Computed values

| Formula | Symmetry | Case | expt. | Functional | Remark | Highest Γ-point phonon frequency [cm⁻¹] |
|---|---|---|---|---|---|---|
| GaAuSSe | - | isolated sheet | - | GGA-PBE | without LO-TO splitting | 295 |
| tetragonal ordered Hf0.5Zr0.5Se2 | I-4m2 | 3 GPa | - | MACE-MPA-0 (machine-learned potential) | without LO-TO splitting | 155 |
| monoclinic NbTa2Hf3C6 | C2/m | - | - | PET-MAD-S 1.6 (machine-learned potential) | without LO-TO splitting | 668 |
| tetragonal ZnCd2Te3 | I-4m2 | - | - | r2SCAN meta-GGA | without LO-TO splitting | 173 |
| orthorhombic NiPdCo2 | Pmmm | - | - | EAM (force field) | without LO-TO splitting | 283 |
| ZrSSe | - | isolated sheet | - | GGA-PBEsol | without LO-TO splitting | 319 |
| SnSiO4 | P2 | - | - | rigid-ion Morse (force field) | without LO-TO splitting | 1005 |
| InAlPAs | P3m1 | -2.4% biaxial strain in the (0001) plane | - | PET-OMAD-S (machine-learned potential) | without LO-TO splitting | 405 |
| Pb3ZnSSe3 | R3m | - | - | PET-OMat-S (machine-learned potential) | without LO-TO splitting | 284 |
| fluorite MgF2 | - | - | MgF2 (rutile, P42/mnm): highest zone-centre phonon = 511.2 cm⁻¹ (single crystal, 300 K, Raman spectroscopy) | revPBE | without LO-TO splitting | 372 |
| B2 YRh | Pm-3m | -2.25% uniaxial strain along [001], other dimensions held | - | PET-OMAD-S (machine-learned potential) | without LO-TO splitting | 156 |
| Ti2TaNi2Al11 | P4mm | - | - | EAM (force field) | without LO-TO splitting | 305 |
| Mg2Co3Pd3C2 | P-4m2 | - | - | MACE-MPA-0 (machine-learned potential) | without LO-TO splitting | 482 |
| orthorhombic ZrGeO4 | Pmmm | - | ZrGeO4 (I41/a): highest zone-centre phonon = 802 cm⁻¹ (powder, Raman spectroscopy) | GGA-PBE | without LO-TO splitting | 833 |
| CoNi2Cu | R3m | - | - | MACE-MPA-0 (machine-learned potential) | without LO-TO splitting | 271 |
| AgAu2 | Immm | -4.5% biaxial strain in the (001) plane, other dimensions held | - | DFT-LDA | without LO-TO splitting | 202 |
| monoclinic ordered MoS1.75Se0.25 | Cm | - | - | PET-OMAD-S+D3(BJ) (machine-learned potential) | without LO-TO splitting | 464 |
| orthorhombic ordered Ge0.5Si0.5O2 | Cmmm | under uniaxial strain of -1% in the [001] direction | - | PET-OMat-S (machine-learned potential) | without LO-TO splitting | 843 |
| orthorhombic WTiSi4 | Amm2 | - | - | PET-MAD-S 1.6 (machine-learned potential) | without LO-TO splitting | 435 |
| anti-CdI2-type Ta2C | - | (0001) plane strained biaxially by +1% | - | GGA-PBEsol | without LO-TO splitting | 654 |
| wurtzite SiGe | P63mc | -2.25% uniaxial strain along [1-100], other dimensions held | Si0.5Ge0.5 (diamond-type random alloy, Fd-3m): highest zone-centre phonon = 490 cm⁻¹ (film, 300 K, Raman scattering) | GGA-PBEsol | without LO-TO splitting | 416 |
| trigonal MoZr2N3 | P-3m1 | - | - | SevenNet-0 (machine-learned potential) | without LO-TO splitting | 479 |
| tetragonal AgNiSi4 | P4/mmm | - | - | GGA-PBEsol | without LO-TO splitting | 343 |
| tetragonal NiCoFe2 | P4/mmm | - | - | GGA-PBEsol | without LO-TO splitting | 261 |